Calculated properties

1. monoclinic tungsten chromium oxide (W3CrO12) (Cm, monoclinic), external pressure of 15 GPa: r2SCAN lattice constant a 10.34 Å, lattice constant b 10.38 Å, lattice constant c 3.780 Å, density 6.516 g/cm³, mean distance to the nearest neighbour 1.746 Å, shortest distance from O to its first shell of neighbours 1.593 Å
2. rhombohedral AlB2O6Sr (R-3, rhombohedral), external pressure of 4 GPa: r2SCAN lattice constant a 4.858 Å, lattice constant c 15.33 Å, density 3.692 g/cm³, mean distance to the nearest neighbour 1.533 Å, shortest distance from Sr to its first shell of neighbours 2.601 Å, longest distance from Sr to its first shell of neighbours 2.601 Å
3. tetragonal NbNi2Al5 intermetallic (I4/mmm, tetragonal): r2SCAN lattice constant a 3.946 Å, lattice constant c 14.18 Å, density 5.194 g/cm³, mean distance to the nearest neighbour 2.492 Å
4. orthorhombic AtI3Si (Pmn21, orthorhombic), external pressure of 6 GPa: HSE06+D3 lattice constant a 7.710 Å, lattice constant b 6.641 Å, lattice constant c 6.325 Å, density 6.346 g/cm³, mean distance to the nearest neighbour 2.420 Å, shortest distance from Si to its first shell of neighbours 2.400 Å
5. wurtzite-stannite Cu2GeS4Zn (Pmn21, orthorhombic): r2SCAN lattice constant a 7.416 Å, lattice constant b 6.478 Å, lattice constant c 6.169 Å, density 4.408 g/cm³, mean distance to the nearest neighbour 2.263 Å, shortest distance from Cu to its first shell of neighbours 2.274 Å; vs expt.: a = 7.509, b = 6.479, c = 6.192 Å (powder, on the paper's own axes), density 4.37 g/cm³ (orthorhombic, experimental density)
6. monoclinic O9P2Ti2 (P21/c, monoclinic): HSE06 lattice constant a 5.171 Å, lattice constant b 11.14 Å, lattice constant c 14.51 Å, density 2.484 g/cm³, mean distance to the nearest neighbour 1.582 Å, β of the conventional cell 105.3 °
7. Co5Ge (P-3m1): r2SCAN lattice constant a 3.999 Å, lattice constant c 4.910 Å, density 8.969 g/cm³, mean distance to the nearest neighbour 2.421 Å, shortest distance from Ge to its first shell of neighbours 2.445 Å, longest distance from Ge to its first shell of neighbours 2.455 Å
8. ε1-Cu3Ge (Pmmn), +0.8% uniaxial strain along [010]: r2SCAN lattice constant a 4.169 Å, lattice constant b 5.280 Å, lattice constant c 4.512 Å, density 8.804 g/cm³, mean distance to the nearest neighbour 2.568 Å, shortest distance from Ge to its first shell of neighbours 2.565 Å; vs expt.: Cu3Ge (Pmmn): a = 4.2 Å (on the paper's own axes)
9. Cs3RbO8 (C2): PBEsol lattice constant a 15.02 Å, lattice constant b 4.762 Å, lattice constant c 7.109 Å, density 4.060 g/cm³, mean distance to the nearest neighbour 1.834 Å, β of the conventional cell 99.87 °
10. triclinic C46H54Si2 (P-1, triclinic), external pressure of 2 GPa: rVV10 lattice constant a 7.638 Å, lattice constant b 8.027 Å, lattice constant c 15.50 Å, density 1.316 g/cm³, mean distance to the nearest neighbour 1.153 Å, shortest distance from Si to its first shell of neighbours 1.826 Å; vs expt.: C46H54Si2 (P-1): a = 8.032, b = 8.431, c = 16.362 Å (single crystal, 123 K, single-crystal X-ray diffraction, on the paper's own axes)
11. monoclinic As4SSc6Te (C2/m, monoclinic), [001] axis strained uniaxially by +2%: r2SCAN lattice constant a 6.704 Å, lattice constant b 11.65 Å, lattice constant c 6.861 Å, density 4.794 g/cm³, mean distance to the nearest neighbour 2.683 Å, shortest distance from As to its first shell of neighbours 2.662 Å
12. monoclinic vanadium sulfide (V5S8) (C2/m, monoclinic), +1.5% equibiaxial strain in (100): r2SCAN lattice constant a 11.32 Å, lattice constant b 7.031 Å, lattice constant c 8.124 Å, density 3.647 g/cm³, mean distance to the nearest neighbour 2.373 Å, shortest distance from S to its first shell of neighbours 2.293 Å; vs expt.: V5S8 (C2/m): b = 6.65 Å (powder X-ray diffraction, on the paper's own axes); unstrained V5S8 (C2/m): density 3.9 g/cm³ (single crystal, F2/m setting, measured density)
13. Ta7Cr6 (R-3m): r2SCAN lattice constant a 4.927 Å, lattice constant c 28.04 Å, density 13.34 g/cm³, mean distance to the nearest neighbour 2.590 Å
14. trigonal Nb3Mn5Co3Zn intermetallic (P3m1, trigonal): PBEsol lattice constant a 4.699 Å, lattice constant c 7.677 Å, density 9.000 g/cm³, mean distance to the nearest neighbour 2.439 Å, shortest distance from Zn to its first shell of neighbours 2.706 Å, longest distance from Zn to its first shell of neighbours 2.863 Å
15. CaLiGa3 (I-4m2): r2SCAN lattice constant a 4.202 Å, lattice constant c 10.97 Å, density 4.393 g/cm³, mean distance to the nearest neighbour 2.669 Å, shortest distance from Ga to its first shell of neighbours 2.481 Å, longest distance from Ga to its first shell of neighbours 2.583 Å
16. Ir2NiCuAl2 (P4mm): r2SCAN lattice constant a 2.970 Å, lattice constant c 17.28 Å, density 12.22 g/cm³, mean distance to the nearest neighbour 2.519 Å, shortest distance from Ni to its first shell of neighbours 2.455 Å, longest distance from Ni to its first shell of neighbours 2.970 Å
17. orthorhombic Ge4PbSi10Sn (Amm2, orthorhombic), +1.5% equibiaxial strain in (010): r2SCAN lattice constant a 8.123 Å, lattice constant b 7.945 Å, lattice constant c 11.42 Å, density 4.041 g/cm³, mean distance to the nearest neighbour 2.414 Å, shortest distance from Pb to its first shell of neighbours 2.625 Å
18. trigonal indium gallium aluminum arsenide (InGa2Al3As6) (P3m1, trigonal): HSE06 lattice constant a 4.044 Å, lattice constant c 20.00 Å, density 4.600 g/cm³, mean distance to the nearest neighbour 2.470 Å, longest distance from As to its first shell of neighbours 2.629 Å
19. monoclinic Hf2S5SeV (Cm, monoclinic), external pressure of 1 GPa: rVV10 lattice constant a 6.188 Å, lattice constant b 10.68 Å, lattice constant c 5.761 Å, density 5.644 g/cm³, mean distance to the nearest neighbour 2.466 Å, shortest distance from V to its first shell of neighbours 2.419 Å
20. monoclinic CdPb4S2Te3 (Cm, monoclinic): r2SCAN lattice constant a 14.98 Å, lattice constant b 4.341 Å, lattice constant c 10.64 Å, density 7.490 g/cm³, mean distance to the nearest neighbour 2.896 Å, β of the conventional cell 117.2 °
21. rhombohedral yttrium carbide (Y3C) (R-3m, rhombohedral), external pressure of 0.5 GPa: r2SCAN lattice constant a 3.591 Å, lattice constant c 27.45 Å, density 4.530 g/cm³, mean distance to the nearest neighbour 2.753 Å, shortest distance from Y to its first shell of neighbours 2.474 Å, longest distance from Y to its first shell of neighbours 3.834 Å
22. hexagonal calcium fluoride (CaF2) (P63/mmc, hexagonal), external pressure of 4 GPa: HSE06 lattice constant a 3.851 Å, lattice constant c 5.474 Å, density 3.688 g/cm³, mean distance to the nearest neighbour 2.352 Å, shortest distance from F to its first shell of neighbours 2.223 Å, longest distance from F to its first shell of neighbours 2.737 Å; vs expt.: CaF2 (fluorite, Fm-3m) at ambient pressure: density 3.179 g/cm³ (at STP)
23. orthorhombic ordered PbSe0.5Te0.5 (Imma, orthorhombic): HSE06 lattice constant a 8.977 Å, lattice constant b 12.69 Å, lattice constant c 8.978 Å, density 8.062 g/cm³, mean distance to the nearest neighbour 3.140 Å
24. monoclinic Pt2SSe5V (Cm, monoclinic): rev-vdW-DF2 lattice constant a 12.77 Å, lattice constant b 3.644 Å, lattice constant c 8.121 Å, density 7.804 g/cm³, mean distance to the nearest neighbour 2.446 Å, β of the conventional cell 102.1 °
25. NaLaZr2O6 (R3), -2.25% uniaxial strain along [1-100]: HSE06 lattice constant a 5.650 Å, lattice constant c 14.36 Å, density 5.447 g/cm³, mean distance to the nearest neighbour 2.120 Å, shortest distance from Zr to its first shell of neighbours 2.034 Å, longest distance from Zr to its first shell of neighbours 2.164 Å
26. tetragonal copper indium bismuth selenide (CuIn2BiSe2) (I-4m2, tetragonal): r2SCAN lattice constant a 4.396 Å, lattice constant c 17.92 Å, density 6.331 g/cm³, mean distance to the nearest neighbour 2.604 Å
27. rhombohedral W2CoAl3 intermetallic (R-3m, rhombohedral), -3% equibiaxial strain in (0001): r2SCAN lattice constant a 4.832 Å, lattice constant c 11.51 Å, density 10.86 g/cm³, mean distance to the nearest neighbour 2.502 Å, shortest distance from W to its first shell of neighbours 2.763 Å, longest distance from W to its first shell of neighbours 2.990 Å
28. orthorhombic Br3CF (Pnma, orthorhombic), external pressure of 6 GPa: HSE06+D3 lattice constant a 7.618 Å, lattice constant b 8.947 Å, lattice constant c 5.956 Å, density 4.430 g/cm³, mean distance to the nearest neighbour 1.682 Å
29. monoclinic tantalum sulfide (Ta5S8) (C2/m, monoclinic), external pressure of 3 GPa: r2SCAN+D3(BJ) lattice constant a 24.92 Å, lattice constant b 3.230 Å, lattice constant c 5.700 Å, density 8.601 g/cm³, mean distance to the nearest neighbour 2.436 Å, shortest distance from S to its first shell of neighbours 2.410 Å
30. orthorhombic Ag3F2S (Immm, orthorhombic): r2SCAN lattice constant a 3.438 Å, lattice constant b 5.038 Å, lattice constant c 11.01 Å, density 6.856 g/cm³, mean distance to the nearest neighbour 2.383 Å
31. orthorhombic Mn4Pt2CuAg intermetallic (C222, orthorhombic), +1% equibiaxial strain in (001): PBEsol lattice constant a 5.355 Å, lattice constant b 7.819 Å, lattice constant c 5.285 Å, density 11.73 g/cm³, mean distance to the nearest neighbour 2.611 Å, shortest distance from Ag to its first shell of neighbours 2.642 Å
32. orthorhombic Nb3FeCu intermetallic (Fmmm, orthorhombic), -0.75% equibiaxial strain in (001): r2SCAN lattice constant a 5.230 Å, lattice constant b 8.440 Å, lattice constant c 14.32 Å, density 8.364 g/cm³, mean distance to the nearest neighbour 2.456 Å, shortest distance from Nb to its first shell of neighbours 2.484 Å